compound & symmetry & case & method & remark & result & lab value \\
\hline
barium titanium sulfide & C2/m, #12 & - & PBEsol & without LO-TO splitting & highest zone-center phonon 405 cm⁻¹ & BaTiS3 (hexagonal room-temperature phase, P63cm): highest zone-centre phonon 385 cm⁻¹ (300 K, polarized Raman) \\
TiTaHfAl5 & P4/mmm, #123 & - & AM05 & - & formation energy -0.36 eV per atom & - \\
TaVFe4Ga2 & I4/mmm, #139 & - & r²SCAN & - & formation energy -0.02 eV per atom & - \\
Rb2LiIrBr6 & P-3m1, #164 & - & RS-DDH & - & calculated smallest direct gap 4.252 eV & - \\
CaOF & C2/m, #12 & - & PBEsol & - & lowest optical phonon at the zone centre (negative if imaginary) 144.4 cm⁻¹; mean electronic relative permittivity 2.752; long-wavelength refractive index (mean over directions) 1.659 & - \\
TiCu2 & Cmcm, #63 & - & rev-vdW-DF2 & - & density of states within about 0.4 eV of the Fermi level 0.616 states/eV per atom & - \\
Sn4SiS4Se6 & P3m1, #156 & - & SCAN & - & calculated band gap 0.53 eV & - \\
SnPtS2Te2 & P3m1 & +2% biaxial strain in the (0001) plane, other dimensions held & r²SCAN+D3(BJ) & - & density of states within about 0.2 eV of the Fermi level 0.265 states/eV per atom; energy relative to the unstrained cell 9.092 meV/atom; mean in-plane stress, positive in tension 2.692 GPa & - \\
c-boron phosphide & - & shear strain of +1.5% between the [110] and [001] directions & r²SCAN & - & calculated band gap 1.34 eV & unstrained BP (F-43m): band gap 2.1 eV (indirect) \\
cadmium diarsenide & I4122, #98 & - & PET-OMat-S (machine-learned potential) & - & formation energy -0.06 eV per atom & formation enthalpy -4.2 kcal/mol, or -0.0607 eV/atom (298 K) \\
ZrNb5N6 & P-6m2, #187 & - & r²SCAN & - & calculated band gap 0.00 eV & - \\
Sc6In2O & Fm-3m & - & MACE-MPA-0 (machine-learned potential) & - & formation energy -0.96 eV per atom & - \\
La2PtAl3 & R-3m, #166 & under 0.5 GPa & r²SCAN-L & - & density of states within about 0.2 eV of the Fermi level 0.528 states/eV per atom & - \\
alpha-aluminum arsenate & - & +1.5% biaxial strain parallel to (0001), zero out-of-plane strain & r²SCAN & - & energy relative to the unstrained cell 1.413 meV/atom; mean in-plane stress, positive in tension 1.064 GPa & - \\
BeZn4Te5 & R3m & - & r²SCAN & - & lattice constant a 4.262 Å; lattice constant c 52.25 Å; density 5.507 g/cm³; mean distance to the nearest neighbour 2.585 Å & - \\
Ti3WNi2 & P4/mmm, #123 & - & LDA & - & density of states within about 0.2 eV of the Fermi level 1.216 states/eV per atom & - \\